{"compound": "copper diphosphide (CuP2)", "space_group": "P21/c", "system": "neutral missing Cu atom, simulation box of 24 atoms", "method": "optB88-vdW", "calculated widest gap near the Fermi level [eV]": 0.817, "calculated gap between filled and empty levels [eV]": 0.000, "lab value": "undoped CuP2 (P21/c): band gap 1.55 eV (optical absorption edge at room temperature)"}
{"compound": "Ni4Fe3", "space_group": "C2/m", "method": "EAM (force field)", "volume [Å³ per atom]": 10.7}
{"compound": "HfSiC2 (11-20) surface", "space_group": "P3m1", "system": "film 8.3 angstroms in thickness", "method": "HSE06@PBE", "calculated smallest direct gap [eV]": 2.159}
{"compound": "CuAl2-type CrSb2", "space_group": "I4/mcm", "system": "neutral Sb-on-Cr antisite, 24-atom cell, Cr-rich", "method": "AM05", "remark": "doubtful: it includes the strain energy of another functional's geometry", "formation energy [eV]": 1.86}